Computed values

Within rev-vdW-DF2, ordered MoS$_{0.25}$Se$_{1.75}$ [#156] (biaxially strained by -2% in the (0001) plane) is found to have a volume of 19.5 Å3/atom.

Within CHGNet 0.3.0 (machine-learned potential), Y$_2$Cr$_2$O$_3$S$_3$ [#115] is found to have a volume of 17.4 Å3/atom.

Within GGA-PBE, CaMgGe [#216] (biaxially strained by -3% in the (111) plane) is found to have a volume of 25.2 Å3/atom.

Within MACE-MPA-0 (machine-learned potential), ZnMn$_2$S$_4$ [#227] is found to have a volume of 18.0 Å3/atom.

Within PET-MAD-S 1.6 (machine-learned potential), TaWMo$_4$P$_6$ [#25] (biaxially strained by -0.8% in the (010) plane) is found to have a volume of 14.5 Å3/atom.

Measurements on TaS2 (Fmm2) find a volume of 35.06 Å³/atom (diffraction). tantalum(IV) sulfide [#166] was studied in PBE+D3(BJ), where its volume equals 18.8 Å3/atom.

Within PET-OMat-S (machine-learned potential), In$_2$GaAl$_3$N$_6$ [#8] (biaxially strained by -0.75% in the (001) plane) is found to have a volume of 12.3 Å3/atom.

Pd$_2$Ni$_6$Ge$_7$Si [#6] (biaxially strained by +1% in the (001) plane) was studied in GGA-PBEsol, where its volume equals 13.8 Å3/atom.

Within PBE+D3(BJ), HfSSe [#156] (biaxially strained by +3% in the (0001) plane) is found to have a volume of 23.9 Å3/atom.

Within rev-vdW-DF2, PbAs$_2$CSe$_5$ [#156] is found to have a volume of 21.9 Å3/atom.

Within PET-MAD-S 1.6 (machine-learned potential), SnSi$_5$C$_4$Ge$_2$ [#156] (biaxially strained by -1.5% in the (10$\bar{1}$0) plane) is found to have a volume of 14.0 Å3/atom.

Zn$_6$Se$_5$Te [#146] was studied in DFT-LDA, where its volume equals 22.6 Å3/atom.

TaSnPt$_2$Te$_8$ [#10] was studied in rev-vdW-DF2, where its volume equals 27.8 Å3/atom.

In the lab, Si (Fd-3m) shows a volume of 20.02 Å³/atom (298 K, diffraction). type-VIII clathrate silicon was studied in spline MEAM (force field), where its volume equals 22.0 Å3/atom.

ordered Sn$_{0.75}$Ge$_{0.25}$O [#12] was studied in rev-vdW-DF2, where its volume equals 17.2 Å3/atom.

TiFe$_3$ [#123] was studied in PET-OMat-S (machine-learned potential), where its volume equals 12.2 Å3/atom.

Within PET-OMat-S+D3(BJ) (machine-learned potential), TaSbV2O10 [P4] (+1.6% biaxial strain in the (001) plane) is found to have a volume of 13.4 Å3/atom.

Ti3AlN [Pm-3m] was studied in r²SCAN, where its volume equals 13.9 Å3/atom.

Within DFT-LDA, ZrSSe [#164] is found to have a volume of 22.3 Å3/atom.

VCo$_2$NiSi$_2$ [#26] was studied in GGA-PBE, where its volume equals 11.8 Å3/atom.

In the lab, Li2AgSn (F-43m) at ambient pressure shows a volume of 17.58 Å³/atom (diffraction). Li$_2$AgSn [#216] (under an applied pressure of 10 GPa) was studied in PBEsol+D3(BJ), where its volume equals 14.3 Å3/atom.

Na$_2$MnGeS$_4$ [#121] (biaxially strained by -1.2% in the (110) plane) was studied in GGA-PBEsol, where its volume equals 19.4 Å3/atom.

Within MACE-MPA-0 (machine-learned potential), WTiO$_4$ [#12] is found to have a volume of 12.7 Å3/atom.

Within SevenNet-0 (machine-learned potential), HfTi2SnO8 [Imm2] is found to have a volume of 11.7 Å3/atom.